Calculated properties

At the DFT-PBEsol level, ordered La$_{3}$CuSi$_{0.5}$Ge$_{0.5}$Se$_{7}$ (P3) (-1.2% uniaxial strain parallel to [1$\bar{1}$00]) shows a V/N of 24.5 Å3/atom.
According to MS1, InBNP (P3m1) (at 7.5 GPa) has a V/N of 13.2 Å3/atom.
According to DFT-PBEsol, LaIr$_{2}$B$_{2}$C (I4/mmm) has a V/N of 12.9 Å3/atom.
According to DFT-PBEsol, Pb$_{4}$CdSTe$_{4}$ (R$\bar{3}$m) (at 6 GPa) has a V/N of 27.6 Å3/atom.
At the DFT-PBEsol level, CaMnSn (P4/nmm) (remark: not the ground state) shows a V/N of 23.7 Å3/atom. In experiments on CaMnSn (P4/nmm), the volume is 25.13 Å³/atom (diffraction).
At the DFT (r2SCAN) level, InAlN2 (R3m) (-1.6% biaxial strain in the (10-10) plane) shows a V/N of 12.7 Å3/atom.
According to MACE-MPA-0+D3(BJ) (machine-learned potential), ZrSeHCl (R3m) has a V/N of 18.8 Å3/atom.
At the Stillinger-Weber (force field) level, ordered CdS$_{0.2}$Se$_{0.6}$Te$_{0.2}$ (R3m) (-1.2% uniaxial strain parallel to [11$\bar{2}$0]) shows a V/N of 28.1 Å3/atom.